First-principles data

Within r²SCAN, TaNbW (Fmm2, #42) is found to have a density of 14.73 g/cm³, an energy above competing phases of 45 meV/atom, a cohesive energy of 7.48 eV/atom and a states at Fermi level of 0.93 per eV per atom.
Within r²SCAN, Ba$_{5}$ScO$_{6}$ (C2/m, #12) is found to have an energy of formation of -2.81 eV per atom.
Pr$_{2}$GeAs (Cmcm, #63) was studied in r²SCAN, where its density equals 6.51 g/cm³, its energy above competing phases equals 10 meV/atom and its states at Fermi level equals 0.37 per eV per atom.
Within r²SCAN, a B$_{i}$ center in CaGdO$_{2}$ (R$\bar{3}$m, #166) (remark: with one O atom pushed out of its site) is found to have a binding energy of one added B atom of -2.18 eV and a volume that one added B atom takes up of 22.8 Å³.
Ca$_{3}$Al$_{8}$RhO$_{16}$ (Cm, #8) was studied in r²SCAN (remark: the magnetic order is undecided), where its largest atomic moment equals 2.16 μB, its magnetisation equals 0.12 T and its lead of parallel spins over the best other order equals 1 meV per magnetic atom.
Within r²SCAN+rVV10, the Pt$_{2}$Bi$_{5}$ (001) surface (C2/c, #15) (remark: perhaps lowered by a distortion) is found to have a surface energy of 0.71 J/m².
LiSr2Hg (Amm2) was studied in r²SCAN+rVV10, where its density equals 4.59 g/cm³, its energy above competing phases equals 12 meV/atom, its cohesive energy equals 1.86 eV/atom and its states at Fermi level equals 0.70 per eV per atom.
Ti$_{6}$Ga$_{2}$C (P4/mmm, #123) was studied in r²SCAN, where its shear modulus equals 81 GPa and its Young's modulus equals 204 GPa.
The (11-22) surface of Hf5Si3 (P63/mcm) was studied in r²SCAN, where its surface energy equals 2.03 J/m².
Within BEEF-vdW, on RPBE's structures, the (0001) face of Hf$_{2}$Se (dihafnium selenide) (P6$_{3}$/mmc, #194) is found to have an adsorption energy of H by BEEF-vdW of -1.02 eV.
La$_{2}$Mn$_{3}$ZnGe$_{4}$ (P4$_{2}$/mcm, #132) was studied in r²SCAN, where its volume equals 19.7 Å³ per atom.
Within HSE06, CdBe$_{2}$Se$_{3}$ (Fdd2, #43) is found to have a calculated least direct gap of 3.36 eV, a density of 4.99 g/cm³ and an energy above competing phases of 58 meV/atom.
Experimentally, Sr3(PO4)2 (R-3m) has a volume of 12.76 Å³/atom (diffraction). alpha-tristrontium phosphate was studied in r²SCAN+rVV10, where its volume equals 12.6 Å³ per atom.
The (301) surface of KRh4As12 (Im-3) was studied in r²SCAN+rVV10, where its surface energy equals 1.27 J/m².
Y$_{2}$Si$_{3}$O$_{3}$N$_{4}$ (P2$_{1}$, #4) was studied in HSE06, where its calculated band gap equals 4.62 eV.
Within HSE06, Sr$_{7}$Ag$_{8}$Cd(AsO$_{4}$)$_{8}$ (Cm, #8) is found to have a volume of 15.1 Å³ per atom.